Computed values

RhAu₈ (I4/mmm, #139), uniaxially strained by +3% along [001] by GGA-PBEsol → V/N 17 Å³ per atom
montroydite (HgO) (Pnma), -1.5% uniaxial strain along [100] by rev-vdW-DF2 → m_e* 1.00 m0
C₈H₈N₂Se₂ (C2/c, #15), pressure: 3 GPa by SCAN0 → theoretical min. direct gap 2.591 eV
Ni7Sn (P-6m2), -3.6% biaxial strain in the (0001) plane by GGA-PBEsol → mean density of states in a window of roughly ±0.2 eV centred on E_F 1.471 states/eV per atom, spin polarization near E_F -49.79 %, maximum local spin moment 0.392 μ_B, energy relative to the unstrained structure 40.58 meV/atom, average in-plane stress (tensile positive) -16.96 GPa
Cu₂ZnCdGa₂S₆ (P1, #1), under biaxial strain of -1.2% in the (001) plane by evGW0@PBEsol → theoretical min. direct gap 1.348 eV
Cu₂In₂SnSb (R3m, #160) by HSE06 hybrid DFT → formation energy from the elements 0.0 eV atom⁻¹
4H-germanium carbide by MACE-MPA-0 (machine-learned potential) → V/N 12 Å³ per atom
C₁₀F₈ (P2₁/c, #14) by rVV10 → theoretical energy band gap 2.9 eV
RuNi3Cu3 (I4mm) by MACE-MPA-0 (machine-learned potential) → Voigt–Reuss–Hill shear modulus 67.76 GPa, modulus of elasticity (Hill average) 180.6 GPa, elastic modulus C11 281.7 GPa, elastic modulus C12 108.4 GPa, elastic modulus C13 152.7 GPa, elastic modulus C33 223.9 GPa
Fe₇Ni (Cmmm, #65), under biaxial strain of +3.6% in the (001) plane by PET-OMat-S (machine-learned potential) → V/N 12 Å³ per atom
CaSnTeO₆ (P312, #149), uniaxially strained by +2% along [11̄00] by HSE06 hybrid DFT → unit-cell parameter a 5.341 Å, lattice constant c 5.017 Å, ρ_calc 5.197 g/cm3, average nearest-neighbor distance 1.994 Å, d_min(Ca–first shell) 2.411 Å, largest Ca–ligand distance in the first coordination shell 2.440 Å
Sc7Ni2Te2 (Imm2), +1.5% uniaxial strain along [100] by HSE06 hybrid DFT → theoretical energy band gap 0.0 eV
anti-rutile dititanium nitride, under biaxial strain of +2.4% in the (100) plane by r2SCAN+D3(BJ) → V/N 12 Å³ per atom; vs expt.: unstrained Ti2N (P42/mnm): volume = 12.37 Å³/atom (diffraction)
NbV₂Ge₆ (C222, #21), under biaxial strain of -1.5% in the (010) plane by SevenNet-0 (machine-learned potential) → energy relative to the unstrained structure 5.149 meV/atom, average in-plane stress (tensile positive) -3.615 GPa
VS₂H (R3m, #160), uniaxially strained by +1% along [11̄00] by GW (G0W0@HSE06) → theoretical energy band gap 1.9 eV
LiH₃O₂ (C2/m, #12), under biaxial strain of -0.75% in the (001) plane by rev-vdW-DF2 → V/N 7 Å³ per atom; vs expt.: unstrained LiH3O2 (C2/m): volume = 7.59 Å³/atom (diffraction)
LiGaGeSe4 (I-4) by GGA-PBEsol → V/N 24 Å³ per atom
Ge₃Si₆C (R3m, #160), under biaxial strain of +2% in the (0001) plane by HLE17 → mean density of states in a window of roughly ±0.2 eV centred on E_F 0.042 states/eV per atom
Sr₂Mn₄Si₃Ge (Amm2, #38) by BEEF-vdW → net magnetization 0.8 Bohr magnetons per atom
carbon ditelluride (P4₂/mnm, #136) by optPBE-vdW → m_e* 0.76 m0
HfNbCrN₃ (C2/m, #12) by HSE12s (remark: not the ground state) → mean density of states in a window of roughly ±0.4 eV centred on E_F 0.216 states/eV per atom, spin polarization near E_F 13.84 %, maximum local spin moment 3.225 μ_B
IrCo₄Ni₃ (P3m1, #156) by r2SCAN meta-GGA → mean density of states in a window of roughly ±0.2 eV centred on E_F 0.953 states/eV per atom, spin polarization near E_F -60.48 %, Voigt–Reuss–Hill shear modulus 107.2 GPa, modulus of elasticity (Hill average) 278.0 GPa, elastic modulus C11 406.7 GPa, elastic modulus C12 172.5 GPa
h-BN (P63/mmc), -3% biaxial strain in the (0001) plane by rev-vdW-DF2 (remark: doubtful) → m_h* (harmonic average over directions) 0.938 m0
In₅N₂Sb₃ (Imm2, #44), pressure: 2 GPa by PET-OMat-S (machine-learned potential) → V/N 23 Å³ per atom